Computed values

At the PBE level, KPt4B4 (space group I4/m) shows an atomic volume of 14.1 Å3/atom.
According to r2SCAN+rVV10, CuC2S2 (space group P6/mmm) has an atomic volume of 15.4 Å3/atom.
According to r2SCAN+rVV10, La2O2Te (space group I4/mmm) has an atomic volume of 22.1 Å3/atom. When La2O2Te (I4/mmm) is measured, the volume is 22.13 Å³/atom (diffraction).
According to r²SCAN, VMn4CoGa2 (space group R3m) has an atomic volume of 13.5 Å3/atom.
According to r²SCAN, K2Mn2MoN4 (space group P42/nnm) has an atomic volume of 17.8 Å3/atom.
According to r²SCAN, ScVMo2C4 (space group P-3m1) has an atomic volume of 10.3 Å3/atom.
According to r2SCAN+U, FeVReO7 (space group R3) has an atomic volume of 18.5 Å3/atom.
According to r²SCAN, Li2ZnWO5 (space group P4/nmm) has an atomic volume of 11.4 Å3/atom.
According to PBE, NbS2Cl2 (space group C2/m) has an atomic volume of 26.9 Å3/atom.
At the PBE level, Na2SrSn4 (space group Cmcm) shows an atomic volume of 33.8 Å3/atom. When Na2SrSn4 (C2/c) is measured, the volume is 30.15 Å³/atom (293 K, diffraction).
At the PBE level, BaSb2O6 (space group P-31m) shows an atomic volume of 16.3 Å3/atom. Measurements on it find a volume of 15.59 Å³/atom (294 K, diffraction).
At the r2SCAN+U level, tetragonal V2O(PO4) shows an atomic volume of 11.3 Å3/atom.